When Ni$_{3}$S$_{2}$ in Cmcm is calculated with AM05, the electronic density of states near the Fermi level (within about 0.2 eV) is 0.820 states/eV per atom. We ran HSE06 hybrid DFT on MgMn$_{2}$SeTe$_{2}$ in Immm (remark: not the ground state) and found that its max. atomic spin moment m$_{s}$ is 4.599 Bohr magnetons. We ran vdW-DF2 on Bi$_{2}$GaSbTe$_{6}$ in Pm (Pm order with 30% unlike pairs) and found that its electronic density of states near the Fermi level (within about 0.4 eV) is 0.267 states/eV per atom. When Hf$_{3}$FeIr$_{2}$ in P4/mmm is calculated with r2SCAN meta-GGA, the DOS spin polarization near E$_{F}$ is 28.75 % and the max. atomic spin moment m$_{s}$ is 1.686 Bohr magnetons. When Al$_{6}$Si$_{5}$ in R$\bar{3}$c is calculated with QSGW, the calculated direct band gap is 1.380 eV. When GeBiSbTe4 in No. 8 is calculated with rev-vdW-DF2 (remark: doubtful: the gap is so narrow that the bands may be inverted), the direction-averaged hole mass m$_{h}$ (harmonic mean) is 0.217 mₑ. When BeHgZn2Te4 in No. 160 is calculated with DFT (PBEsol), the V/N is 28.0 Å^3/atom. We ran r2SCAN meta-GGA on MgMn2Hg2Te5 in Cm (spins alternating (010) planes) and found that its V/N is 33.5 Å^3/atom. We ran DFT-LDA on Co2Pt2Ni3 in C2/m (+0.8% uniaxial strain along [010]) and found that its net magnetic moment μ is 0.86 Bohr magnetons per atom. When Mg$_{3}$W$_{2}$N$_{6}$ in I4/mmm is calculated with vdW-DF-cx, the electronic density of states near the Fermi level (within about 0.4 eV) is 0.079 states/eV per atom. We ran HSEsol on TaSe$_{2}$ in R$\bar{3}$m and found that its electronic density of states near the Fermi level (within about 0.2 eV) is 0.431 states/eV per atom and its Fermi velocity averaged over the Fermi surface is 6.197 10⁵ m/s. When Mg$_{3}$Pd$_{4}$Pb$_{2}$ in P$\bar{3}$m1 is calculated with DFT (PBEsol), the frequency of the lowest Γ-point optical mode (negative values denote imaginary frequencies) is 37.19 1/cm. When Zr$_{6}$GeBi$_{2}$ in P$\bar{6}$2c is calculated with r2SCAN meta-GGA, the volumetric mass density is 8.390 g/cm³, the average nearest-neighbor distance ⟨d$_{NN}$⟩ is 2.899 angstrom, the unit-cell parameter a is 7.683 angstrom and the c lattice constant is 8.037 angstrom. When a nanosheet of WTiSeS$_{3}$ is calculated with r2SCAN meta-GGA, the electronic density of states near the Fermi level (within about 0.2 eV) is 0.482 states/eV per atom. Experimentally, WSe2 (P63/mmc) has a volume of 20.26 Å³/atom (diffraction). When 2H-WSe$_{2}$ is calculated with rev-vdW-DF2, the V/N is 20.6 Å^3/atom. We ran r2SCAN meta-GGA on Mo4AuGeC2 in P-6m2 (-2.4% uniaxial strain along [11-20], other dimensions held) and found that its electronic density of states near the Fermi level (within about 0.2 eV) is 0.528 states/eV per atom, its E$_{strain}$ is 8.553 meV/atom and its uniaxial stress (tension positive) is -8.668 GPa.